Calculated properties

According to rVV10, a 2D form of Fe2AsI (uniaxial strain ε_yy = -0.5%, y in-plane and ⊥ shortest lattice vector) has a net magnetic moment μ of 1.26 μ_B/atom.
According to SevenNet-0 (machine-learned potential), La2PtPdBi2 (R3m) has a formation energy from the elements of -1.02 eV atom⁻¹.
At the LAK level, CoSe (cobalt(II) selenide) (P63/mmc) (pressure: 2 GPa) shows a theoretical bandgap of 0.00 eV.
At the DFT (r2SCAN) level, rock-salt lithium chloride (remark: doubtful; without LO-TO splitting) shows a highest-frequency Γ mode without LO–TO splitting of 120 cm⁻¹. In the lab, LiCl (Fm-3m) shows a highest zone-centre phonon of 201 cm⁻¹ (film, far-infrared transmission).
According to PBE+D3, In2GaAl3N6 (Cm) (+1.5% biaxial strain in the (001) plane, other dimensions held) has a theoretical minimum direct energy gap of 1.419 eV.
At the PET-OMAD-S (machine-learned potential) level, Pb2SeTe (R-3m) (remark: without LO-TO splitting) shows a highest-frequency Γ mode without LO–TO splitting of 117 cm⁻¹.
At the hybrid DFT (HSE06) level, Al3As2Sb (Imm2) (+0.8% axial strain in the [100] direction) shows a theoretical bandgap of 1.78 eV.
According to PET-OMat-S (machine-learned potential), Ga4PAs3 (R3m) ((0001) biaxial strain, ε = +1%) has a volume of 23.4 Å³/atom.
According to DFT (LDA), NiAs-type nickel(II) telluride (P63/mmc) ((0001) biaxial strain, ε = -1%) (remark: without LO-TO splitting) has a highest-frequency Γ mode without LO–TO splitting of 211 cm⁻¹.
According to PET-OMat-S (machine-learned potential), GdNi2B2C (I4/mmm) has a formation energy from the elements of -0.52 eV atom⁻¹.
According to DFT (PBEsol), BaSnZr2O6 (Pmm2) ((001) biaxial strain, ε = -1%) (remark: doubtful) has a m_h* (harmonic average over directions) of 2.446 m_e.
According to DFT (PBEsol), Ga2AlAs3 (Imm2) ((001) biaxial strain, ε = +1.6%) has a distance from Al to its farthest first-shell neighbor of 2.474 Å and an out-of-plane strain normal to (001) of -1.583 %.
At the DFT (LDA) level, Ge2As2Te5 (P-3m1) (remark: doubtful: the gap is so narrow that the bands may be crossed or inverted) shows a theoretical bandgap of 0.10 eV.
At the PBE+D3(BJ) level, NbOI2 (niobium oxide diiodide) (C2) (-3% axial strain in the [001] direction) shows a volume of 26.3 Å³/atom.
At the PET-OMat-S (machine-learned potential) level, Ca6N2PAs (P4/mmm) shows an isotropic shear modulus μ (Hill approximation) of 53.28 GPa, an isotropic Young's modulus in the Voigt–Reuss–Hill (VRH) scheme of 124.2 GPa, a second-order elastic constant C11 of 142.9 GPa, a second-order elastic constant C12 of 21.40 GPa, a second-order elastic constant C13 of 21.27 GPa and a second-order elastic constant C33 of 143.3 GPa.
According to HSE03, ε-indium monoselenide (P-6m2) has a theoretical minimum direct energy gap of 0.895 eV. In the lab, it shows a band gap of 1.31 eV (4 K, near-band-edge photoluminescence peak).